[HISS] Hf2SnS2Se4 in P3m1, +3% biaxial strain in the (0001) plane, other dimensions held: calculated band gap = 1.6 eV
[HSE06@PBE] antifluorite Na2O: calculated band gap = 3.5 eV
[DD-r²SCANH] RbAlC2O6 in #148: calculated band gap = 9.5 eV
[DFT (LDA)] TiNi4Pt in #216: calculated band gap = 0.0 eV
[BEEF-vdW] SrCu2O2 in #141: calculated band gap = 1.8 eV; vs expt.: optical gap 3.34 eV (at an unstated temperature, by spectroscopic ellipsometry, on a polycrystal)
[hybrid DFT (HSE06)] Ga6AsP2Sb3 in #12: calculated band gap = 0.0 eV
[PBEsol+DMFT] Rb3RhH6 in Fm-3m: calculated band gap = 3.4 eV
[hybrid DFT (HSE06)] ScZnGa5 in P4/mmm: calculated band gap = 0.0 eV
[PBEsol+DMFT] W3TiSe4Te4 in Pmm2: calculated band gap = 0.0 eV
[DFT (LDA)] Hf4TaW3Si4 in I-42m, -2.25% biaxial strain in the (001) plane: calculated band gap = 0.0 eV
[CAM-B3LYP] MgBi2O6 in #136, -0.5% isotropic strain within the (001) plane: calculated band gap = 4.0 eV; vs expt.: MgBi2O6 (P42/mnm): optical gap 1.8 eV (at an unstated temperature, on a degenerate n-type polycrystal)
[hybrid DFT (HSE06)] LaZnAl in #44, +1% isotropic strain within the (001) plane: calculated band gap = 0.0 eV
[hybrid DFT (HSE06)] AlB2N2P in #119, +3% strain applied along the [001] axis: calculated band gap = 2.2 eV
[RS-DDH] Ga6AlN7 in #160: calculated band gap = 3.5 eV
[optB86b-vdW] Si2CGe in #25: calculated band gap = 0.0 eV
[hybrid DFT (HSE06)] HfIrCo4 in F-43m: calculated band gap = 0.0 eV
[hybrid DFT (HSE06)] Cd5Se3Te2 in Imm2, +1.6% biaxial strain in the (010) plane, other dimensions held: calculated band gap = 1.3 eV; vs expt.: CdSe0.6Te0.4 (hexagonal, P63mc): band gap 1.55 eV (film, optical absorption)
[mTASK] MnCuZn6 in P4/mmm, +2% biaxial strain in the (001) plane, other dimensions held: calculated band gap = 0.0 eV
[PBEsol+SOC] TiWVC3 in P3m1: calculated band gap = 0.0 eV
[GW (G₀W₀@HSE06)] MoTeSe in #8: calculated band gap = 1.3 eV
[GW (G₀W₀@r²SCAN)] ordered Sn0.8Si0.2S0.8Se1.2 in #156: calculated band gap = 1.0 eV
[GLLB-SC] Mg3PCl3 in Pm-3m: calculated band gap = 4.9 eV
[HISS+SOC] Sr3Sc2O6 in I4/mmm: calculated band gap = 4.7 eV
[DFT (PBEsol)] Cs2BaMg2S4 in #12: calculated band gap = 2.5 eV
[r²SCAN+rVV10] NiInSn in Ima2: calculated band gap = 0.0 eV
[SCAN0] InAl2As3 in #156: calculated band gap = 2.5 eV
[hybrid DFT (HSE06)] layered LiCoO2 in #166, +1.2% strain applied along the [1-100] axis: calculated band gap = 4.2 eV
[DFT (r2SCAN)] K2SeI4 in #139, shear strain of +2.25% between the [001] and [110] directions: calculated band gap = 1.6 eV
[DFT (PBEsol)] V2MoRuN2 in C2 (remark: doubtful: it relaxed to a cell whose proportions differ from the given one's by over 8%): calculated band gap = 0.0 eV
[OFR2] Ti3ReNi2 in #123: calculated band gap = 0.0 eV
[r²SCAN+rVV10] ottemannite Sn2S3: calculated band gap = 0.8 eV; vs expt.: band gap 1.1 eV (single crystal, XPS and inverse photoemission)
[hybrid DFT (HSE06)] LaRhGa3 in #107: calculated band gap = 0.0 eV